DFT results

[optB88-vdW] Pb2MgSSe2 in Imm2, -0.75% uniaxial strain along [100]: volume = 26 Å3/atom
[PET-OMAD-S (machine-learned potential)] trigonal Ga3P2Bi in P3m1: volume = 23 Å3/atom
[HSEsol+SOC] tetragonal Cs2AuCdI in P4/nmm: volume = 45 Å3/atom
[rev-vdW-DF2] Sb2Se2Te in R3m, -0.5% uniaxial strain along [0001]: volume = 29 Å3/atom [experimental value: unstrained Sb2Se2Te (R3m): volume = 28.79 Å³/atom (diffraction)]
[DFT-r2SCAN] trigonal SrMn2F6 in P-31m: volume = 15 Å3/atom
[DFT-r2SCAN] tetragonal CaPb2SnTe4 in P4/mmm, +2.4% biaxial strain in the (001) plane: volume = 35 Å3/atom
[DFT-HSE06] K2Li4BiSb in Pmm2: volume = 28 Å3/atom
[DFT-r2SCAN] trigonal Y3CuZn2 in P-3m1: volume = 22 Å3/atom
[DFT-r2SCAN] monoclinic Cd4SSe3 in Pm, -0.8% biaxial strain in the (001) plane: volume = 28 Å3/atom
[PET-OMat-S (machine-learned potential)] tetragonal iron(III) arsenate (FeAsO4) in I4_1md: volume = 10 Å3/atom [experimental value: FeAsO4 (P21/c): volume = 12.36 Å³/atom (diffraction)]
[DFT-HSE06] TiNiPtAl in F-43m, at 8 GPa: volume = 13 Å3/atom
[DFT-PBEsol] hexagonal ScPtGa in P6_3/mmc: volume = 17 Å3/atom
[DFT-r2SCAN] rock-salt PbSe in Fm-3m, +1.2% biaxial strain in the (110) plane: volume = 30 Å3/atom [experimental value: unstrained PbSe (Fm-3m): volume = 28.71 Å³/atom (diffraction)]
[DFT-HSE06] cubic Ni2In in Fd-3m: volume = 14 Å3/atom [experimental value: Ni2In (P63/mmc): volume = 12.97 Å³/atom (diffraction)]
[HSE12s] ZrNi2Si2 in I4/mmm, -1.5% biaxial strain in the (110) plane: volume = 13 Å3/atom [experimental value: unstrained ZrNi2Si2 (I4/mmm): volume = 13.61 Å³/atom (diffraction)]
[DFT-r2SCAN] monoclinic Cd2Sn2P3Sb in C2: volume = 28 Å3/atom
[MACE-MPA-0 (machine-learned potential)] trigonal Cu2Ga2Ge in P-3m1: volume = 16 Å3/atom
[DFT-r2SCAN] In2GeBi2 in C2/m: volume = 28 Å3/atom
[HSEsol] full-Heusler Co2FeSi, -2.4% uniaxial strain along [001]: volume = 11 Å3/atom
[revTPSS] tetragonal CaSnTe2 in P4/mmm, -4.5% biaxial strain in the (001) plane: volume = 29 Å3/atom
[DFT-PBEsol] wurtzite CdO in P63mc, +3% biaxial strain in the (10-10) plane: volume = 17 Å3/atom [experimental value: unstrained CdO (Fm-3m): volume = 12.95 Å³/atom (diffraction)]
[rev-vdW-DF2] Ti4PdPt3Ge4 in P-43m: volume = 18 Å3/atom
[SCAN] tetragonal Sc2AuIn in P4/mmm: volume = 21 Å3/atom
[DFT-PBEsol] monoclinic HgSb2Se2Cl2 in C2/m, +1.6% biaxial strain in the (001) plane: volume = 28 Å3/atom